DFT results

* TiNbMoCo (space group Imm2): r2SCAN lattice constant a 3.211 Å, lattice constant b 4.254 Å, lattice constant c 8.781 Å, density 8.186 g/cm³, mean distance to the nearest neighbour 2.666 Å, shortest distance between two atoms 2.665 Å
* orthorhombic CuSrO2, Co_Cu center, 1-in-8 replacement: r2SCAN lattice constant a 3.591 Å, lattice constant b 16.17 Å, lattice constant c 3.939 Å, mean distance from the doped site to its 4 nearest neighbours 1.869 Å, change in volume per atom 0.307 %
* PuS (space group Fm-3m): PBEsol lattice constant a 5.507 Å [lab value: a = 5.536 Å (300 K)]
* SnHgCu2S2Se2 (space group P1, triclinic): r2SCAN lattice constant a 6.929 Å, lattice constant b 6.970 Å, lattice constant c 8.038 Å, density 6.043 g/cm³, mean distance to the nearest neighbour 2.381 Å, mean distance from Cu to its 4 nearest neighbours 2.373 Å
* MnWO4 (manganese tungstate) (space group P-1, triclinic): r2SCAN lattice constant a 4.708 Å, lattice constant b 5.572 Å, lattice constant c 5.606 Å
* 4H-NbSe2 (space group P-6m2): r²SCAN+D3(BJ) lattice constant a 3.462 Å, lattice constant c 25.30 Å [lab value: a = 3.44, c = 25.24 Å (4Ha)]
* WTa2S5Se (space group Cm, monoclinic), P_S center (site 3 of 3), 1-in-20 replacement: r²SCAN+D3(BJ) lattice constant a 5.715 Å, lattice constant b 9.883 Å, lattice constant c 6.421 Å, mean distance from the doped site to its 3 nearest neighbours 2.447 Å, change in volume per atom 0.027 %
* AlB2-type TaB2 (space group P6/mmm), Se substituting for B, 1 in 16: r2SCAN lattice constant a 3.148 Å, lattice constant c 3.434 Å, mean distance from the doped site to its 3 nearest neighbours 2.084 Å, change in volume per atom 7.833 %
* Zr2CoSi (space group Pmc21): r2SCAN lattice constant a 3.780 Å, lattice constant b 5.331 Å, lattice constant c 6.842 Å, density 6.490 g/cm³, mean distance to the nearest neighbour 2.549 Å, shortest distance between two atoms 2.430 Å
* BiSn2Au6 (space group C2/c, monoclinic): r2SCAN lattice constant a 11.59 Å, lattice constant b 9.532 Å, lattice constant c 7.700 Å, density 13.65 g/cm³, mean distance to the nearest neighbour 2.777 Å, β of the conventional cell 111.4 °
* Ti2C (space group I41/amd), Sb substituting for Ti, 1 in 16: r2SCAN lattice constant a 6.103 Å, lattice constant c 8.677 Å, mean distance from the doped site to its 3 nearest neighbours 2.470 Å, change in volume per atom 0.904 %
* trigonal GST-147, Co_Ge center, 1-in-4 replacement: r²SCAN+rVV10 lattice constant a 4.250 Å, lattice constant c 23.92 Å, mean distance from the doped site to its 6 nearest neighbours 2.809 Å, change in volume per atom -1.833 %
* CrPbCs2Cl6 (space group I4/m, tetragonal): PBEsol lattice constant a 7.448 Å, lattice constant c 10.51 Å
* Mn2LaBSi2 (space group P4/mmm, tetragonal), C_B center, 1-in-4 replacement: r2SCAN (remark: doubtful: the cells may be in different spin or electronic states, so their differences needn't come from the stated change) lattice constant a 3.980 Å, lattice constant c 5.484 Å, mean distance from the doped site to its 4 nearest neighbours 1.927 Å, change in volume per atom -0.990 %
* In2Pt5Rh (space group Pbam, orthorhombic): r2SCAN lattice constant a 5.674 Å, lattice constant b 11.35 Å, lattice constant c 3.974 Å
* SnCuZr (space group P-6m2, hexagonal): r2SCAN lattice constant a 4.420 Å, lattice constant c 6.668 Å